Computed values

crystal & symmetry & lab value & theory & unit-cell parameter a [Å] & cell length c [Å] \\
\hline
Pb$_2$RbBr$_5$ & I4/mcm, No. 140 & a = 8.445, c = 14.593 Å (tetragonal (NH4)Pb2Br5 type, 300 K, synchrotron X-ray powder diffraction) & rVV10 & 8.527 & 14.324 \\